| Crystal | Space group | Functional | Remark | Volume [Å³ per atom] | lab value |
|---|---|---|---|---|---|
| hcp Mg | P6_3/mmc | PBE0 | - | 23 | volume 23.24 Å³/atom (diffraction) |
| half-Heusler SnCoTi | - | rVV10 | - | 18 | volume 17.97 Å³/atom (diffraction) |
| NiSO4 | Cmcm | BEEF-vdW | - | 11 | volume 10.68 Å³/atom (diffraction) |
| Bi4Pd3Ce3 | I-43d | r²SCAN | - | 26 | - |
| C15 Pt2Gd | - | GGA-PBEsol | - | 18 | volume 18.54 Å³/atom (diffraction) |
| Ba2BiInS5 | Cmc21 | HSE06+D3 | - | 26 | volume 27.36 Å³/atom (293 K, diffraction) |
| rutile NiF2 | P42/mnm | BEEF-vdW | - | 12 | volume 11.12 Å³/atom (diffraction) |
| TiBa2Ge2O8 | Cmm2 | BLYP | - | 17 | volume 15.61 Å³/atom (diffraction) |
| fcc Ca | - | optB86b-vdW | - | 41 | volume 43.34 Å³/atom (diffraction) |
| Ti4BaO9 | Pmmn | r2SCAN+rVV10 | - | 12 | - |
| K2EuSiSe5 | P21/c | optB88-vdW | - | 28 | volume 28.44 Å³/atom (171 K, diffraction) |
| L10 PtFe | - | optB86b-vdW | - | 14 | volume 13.80 Å³/atom (diffraction) |
| orthorhombic SnAg8Se6 | - | GGA-PBEsol | it relaxed far from the starting structure | 22 | volume 22.80 Å³/atom (diffraction) |
| SnCu2Tl2S4 | Ibam | optB86b-vdW | - | 23 | volume 22.58 Å³/atom (175 K, diffraction) |
| double perovskite FeNaCs2Cl6 | Fm-3m | HSEsol | - | 27 | volume 27.64 Å³/atom (300 K, diffraction) |
| Tl4Nb2S11 | P-1 | r2SCAN+D3 | - | 26 | volume 25.44 Å³/atom (diffraction) |
| argyrodite-type Ag7AsS6 | - | r2SCAN+rVV10 | - | 20 | volume 20.52 Å³/atom (diffraction) |
| α-MoSi2 | - | HSE06+D3 | - | 13 | volume 13.42 Å³/atom (diffraction) |
| LiClO4 | Pnma | GGA-PBEsol | - | 12 | volume 11.91 Å³/atom (173 K, diffraction) |
| CeTl2P2S7 | P2_1/c | RPBE | it relaxed far from the starting structure | 32 | volume 25.06 Å³/atom (175 K, diffraction) |
| scheelite-type SrMoO4 | I41/a | LAK | - | 15 | volume 14.59 Å³/atom (diffraction) |
| isoferroplatinum (Pt3Fe) | - | BEEF-vdW | - | 15 | volume 14.42 Å³/atom (diffraction) |
| Ho2Ba3P4S16 | Pbcn | LDA | - | 23 | volume 24.58 Å³/atom (293 K, diffraction) |
| MoBr3 | Pmmn | r2SCAN+rVV10 | - | 29 | volume 28.70 Å³/atom (298 K, diffraction) |
| Ni12LaB6 | Cmc2_1 | MS2 | - | 10 | volume 10.37 Å³/atom (diffraction) |
| UN | Fm-3m | vdW-DF2 | - | 16 | volume 14.56 Å³/atom (diffraction) |
| Mo2FeRbO8 | P-3m1 | BLYP | - | 20 | - |
| CsTmZnTe3 | Cmcm | SCAN | - | 36 | volume 34.86 Å³/atom (153 K, diffraction) |
| zinc-blende CdSe | F-43m | PBE0 | - | 29 | CdSe (P63mc): volume 28.05 Å³/atom (diffraction) |
| inverse spinel Fe2NiO4 | Imma | BLYP | - | 11 | - |
| Fe5Tb3O12 | Ia-3d | B3LYP | - | 12 | volume 12.02 Å³/atom (diffraction) |
| cyanospinel K2ZnC4N4 | - | PBE+D3 | - | 22 | volume 22.41 Å³/atom (diffraction) |